Task: estimate the optB88-vdW result for MgZnO2 (magnesium zinc oxide) in #156 (+0.5% isotropic strain within the (0001) plane) (remark: without LO-TO splitting).
Answer: top zone-centre optical mode 532 cm^-1

When unstrained Sb2SeTe2 (rhombohedral tetradymite-type, R-3m) is measured, the highest zone-centre phonon is 168 cm⁻¹ (300 K, polarised micro-Raman).
Q: What does SevenNet-l3i5+D3(BJ) (machine-learned potential) give for tetradymite-type Sb2SeTe2 in #166 (+1% isotropic strain within the (0001) plane) (remark: without LO-TO splitting)?
A: The top zone-centre optical mode is 182 cm^-1.

Task: estimate the PET-OMat-S (machine-learned potential) result for Ru2CuNi intermetallic in #47 (remark: without LO-TO splitting).
Answer: top zone-centre optical mode 247 cm^-1

Q: What does revPBE+D3 give for Al5P4Sb in I-4 (remark: without LO-TO splitting)?
A: The top zone-centre optical mode is 435 cm^-1.

Task: estimate the SevenNet-l3i5 (machine-learned potential) result for ZrSi5Ge6 in #5 (remark: without LO-TO splitting).
Answer: top zone-centre optical mode 361 cm^-1

Task: estimate the PBEsol result for antifluorite Rb2S in Fm-3m (remark: without LO-TO splitting).
Answer: top zone-centre optical mode 146 cm^-1

Task: estimate the MACE-MPA-0 (machine-learned potential) result for Hf2ZrSiSe8 in Cm (remark: without LO-TO splitting).
Answer: top zone-centre optical mode 278 cm^-1

Task: estimate the PET-OMat-S (machine-learned potential) result for In5N3As2 in #119 (remark: without LO-TO splitting).
Answer: top zone-centre optical mode 440 cm^-1

Q: What does PBE give for InAlO3 (indium aluminum oxide) in #194 ((10-10) biaxial strain, ε_∥ = +2%, ε_⊥ = 0) (remark: without LO-TO splitting)?
A: The top zone-centre optical mode is 682 cm^-1.

When SiC (3C (zinc blende), F-43m) is measured, the highest zone-centre phonon is 797.5 cm⁻¹ (292 K, FTIR reflectance).
Q: What does PET-OMAD-S (machine-learned potential) give for 4H-SiC (remark: without LO-TO splitting)?
A: The top zone-centre optical mode is 899 cm^-1.

Q: What does PBEsol give for RuNiSi in F-43m (remark: without LO-TO splitting)?
A: The top zone-centre optical mode is 294 cm^-1.

Task: estimate the PET-OMat-S (machine-learned potential) result for In3Ga2Al2P7 (indium gallium aluminum phosphide) in #160 (remark: without LO-TO splitting).
Answer: top zone-centre optical mode 439 cm^-1

Task: estimate the PBEsol result for In2Al2AsSb3 in #25 (+1.6% isotropic strain within the (100) plane) (remark: without LO-TO splitting).
Answer: top zone-centre optical mode 316 cm^-1

Q: What does LDA give for Sr2ZrSnO6 (strontium zirconium tin oxide) in #123 (remark: without LO-TO splitting)?
A: The top zone-centre optical mode is 835 cm^-1.

Task: estimate the MACE-MPA-0+D3(BJ) (machine-learned potential) result for MoSeTe in P-6m2 (+2.25% uniaxial strain along [1-100]) (remark: without LO-TO splitting).
Answer: top zone-centre optical mode 309 cm^-1

Task: estimate the LDA result for CsCl-type NiAl (under uniaxial strain of +2% in the [111] direction, other dimensions fixed) (remark: without LO-TO splitting).
Answer: top zone-centre optical mode 309 cm^-1

Task: estimate the SevenNet-l3i5 (machine-learned potential) result for InGa2SbN4 in P-42m (remark: without LO-TO splitting).
Answer: top zone-centre optical mode 586 cm^-1

Task: estimate the MACE-MPA-0 (machine-learned potential) result for wurtzite CdSe in P63mc (+1.5% uniaxial strain along [0001]) (remark: without LO-TO splitting).
Answer: top zone-centre optical mode 160 cm^-1

Q: What does PBE give for a freestanding sheet of Zn2NBr (in-plane strain: -2%, biaxial) (remark: without LO-TO splitting)?
A: The top zone-centre optical mode is 584 cm^-1.

Q: What does SevenNet-l3i5 (machine-learned potential) give for InGaO3 (indium gallium oxide) in #161 (remark: without LO-TO splitting)?
A: The top zone-centre optical mode is 604 cm^-1.

As measured, Si0.75Ge0.25 (diamond-type random alloy, Fd-3m) has a highest zone-centre phonon of 502 cm⁻¹ (film, 300 K, Raman scattering).
Task: estimate the Tersoff (force field) result for GeSi3 in #160 ((0001) biaxial strain, ε_∥ = +3%, ε_⊥ = 0) (remark: without LO-TO splitting).
Answer: top zone-centre optical mode 483 cm^-1

Task: estimate the PET-OMat-S (machine-learned potential) result for YVO3 (yttrium vanadium oxide) in #221 (remark: not the ground state; without LO-TO splitting).
Answer: top zone-centre optical mode 733 cm^-1

Task: estimate the r²SCAN result for a freestanding sheet of NbSe2 (niobium selenide) (remark: without LO-TO splitting).
Answer: top zone-centre optical mode 295 cm^-1

In experiments on WSi2 (I4/mmm), the highest zone-centre phonon is 450 cm⁻¹ (film, Raman scattering).
Q: What does PBE give for WSi2 (tungsten silicide) in #181 (at the lattice parameters of CrSi2) (remark: without LO-TO splitting)?
A: The top zone-centre optical mode is 502 cm^-1.